Simulation summary

Compound & Symmetry & Case & Functional & Remark & Result & measured \\
\hline
zinc-blende Si$_{0.5}$Ge$_{0.5}$ & - & - & GFN1-xTB (tight binding) & without LO-TO splitting & highest zone-center phonon frequency 332 cm⁻¹ & Si0.5Ge0.5 (diamond-type random alloy, Fd-3m): highest zone-centre phonon = 490 cm⁻¹ (film, 300 K, Raman scattering) \\
ordered W$_{0.25}$Mo$_{0.75}$O$_3$ & - & 2D form, strained -1% along both in-plane axes & r2SCAN meta-GGA & - & mean distance to the nearest neighbour 1.765 Å; height between the outermost atoms 6.401 Å; shortest distance from Mo to its first shell of neighbours 1.666 Å; longest distance from Mo to its first shell of neighbours 2.081 Å & - \\
tetragonal ordered In$_{0.5}$Al$_{0.5}$Sb & P$\bar{4}$m2 & (110) plane strained biaxially by -1% & revPBE & - & mean electron effective mass 0.05 electron masses & - \\
orthorhombic TiGeSi & F222 & uniaxial strain ∥ [001]: +1.5% & DFT (PBE) & - & lattice constant a 4.915 Å; lattice constant b 8.463 Å; lattice constant c 8.830 Å; density 5.373 g/cm³; mean distance to the nearest neighbour 2.620 Å; shortest distance from Si to its first shell of neighbours 2.616 Å & - \\
hexagonal beryllium & P6$_3$/mmc & (0001) plane strained biaxially by +1.6% & AM05 & doubtful & energy relative to the unstrained cell 4.500 meV/atom & - \\
Al3NP2 & P3m1 & +1.5% biaxial strain in the (0001) plane & DFT (PBE) & - & lattice constant a 3.689 Å; lattice constant c 8.949 Å; density 2.470 g/cm³; mean distance to the nearest neighbour 2.156 Å; shortest distance from P to its first shell of neighbours 2.311 Å; longest distance from P to its first shell of neighbours 2.366 Å & - \\
ZrSnS$_4$ & - & 2D form, +2.4% in-plane uniaxial strain perpendicular to the shortest lattice vector, other dimensions fixed & r2SCAN meta-GGA & - & ionization potential 6.93 eV & - \\
trigonal ScInGaN$_3$ & P3m1 & uniaxial strain ∥ [1$\bar{1}$00]: +2.25% & HSE03 & - & calculated smallest direct gap 1.611 eV & - \\
tetragonal Mn$_3$Cu$_3$ZnAl$_5$ & P4mm & uniaxial strain ∥ [100]: +1.6% & PET-OMat-S (machine-learned potential) & - & volume 13.2 Å³ per atom & - \\
MnPb & P213 & - & rev-vdW-DF2 & - & density of states within about 0.2 eV of the Fermi level 0.958 states/eV per atom; spin polarisation near the Fermi level -47.35 %; largest spin moment on one atom 3.212 μB & - \\
Cd3ZnTe4 & Cm & -3% biaxial strain in the (001) plane & DFT (PBEsol) & - & hole mass (harmonic mean over directions) 0.191 m_e; energy relative to the unstrained cell 11.73 meV/atom; mean in-plane stress, positive in tension -1.880 GPa & - \\
hexagonal Pd$_3$Au$_3$Sn$_2$ & P$\bar{6}$m2 & - & optB86b-vdW & doubtful: it includes the strain energy of another functional's geometry & formation energy -0.27 eV per atom & - \\
In2SbBi & P4mm & -2.4% biaxial strain in the (110) plane & DFT-LDA & - & volume 27.7 Å³ per atom & - \\
tetragonal Ba$_2$SrTi$_3$O$_9$ & P4/mmm & uniaxial strain ∥ [100]: -1.5% & r2SCAN meta-GGA & - & volume 12.4 Å³ per atom & - \\
Ba2YCu5S6 & C2/m & +1.5% biaxial strain in the (100) plane & DFT (PBE) & - & hole mass (harmonic mean over directions) 0.813 m_e; energy relative to the unstrained cell 3.027 meV/atom; mean in-plane stress, positive in tension 1.631 GPa & - \\
tetragonal CSi$_9$ & I$\bar{4}$ & - & DFT-LDA & - & calculated band gap 0.67 eV & - \\